Simulation summary

Calculations on VPt₃Se₈ [P2/m, no. 10] with LDA yield a calculated band gap of 0.0 eV.
With PBE, we obtain for Pb₃Zn₃TeS₂Se₃ [P31m, no. 157] (remark: doubtful) a static permittivity of 12.
Experimentally, unstrained ZnSnO3 (R-3) has a band gap of 3.7 eV (powder, optical absorption). Calculations on ZnSnO₃ [C2/m, no. 12] ((100) in-plane biaxial strain of -0.8%) with PBE0@PBE yield a calculated smallest direct gap of 3.113 eV.
Experimentally, PtS2 (P-3m1) has a highest zone-centre phonon of 343 cm⁻¹ (film, Raman). With LDA, we obtain for PtS2 [P-3m1] (remark: without LO-TO splitting) a top optical phonon of 349 cm-1.